Compound & Space group & System & expt. & Functional & V/N [Å³ per atom] \\
\hline
orthorhombic ZrGeO$_4$ (zirconium germanate) & #65 & under uniaxial strain of -2.25% in the [100] direction & unstrained ZrGeO4 (I41/a): volume 10.41 Å³/atom (diffraction) & DFT-PBEsol & 11.0 \\
BiAl2AsTe4 & P2/m, monoclinic & - & - & MS2 & 26.2 \\
Nb4Rh & I4/m & - & - & SevenNet-l3i5 (machine-learned potential) & 17.8 \\
TiIrGeSi & P4mm & - & - & PET-OMat-S (machine-learned potential) & 14.8 \\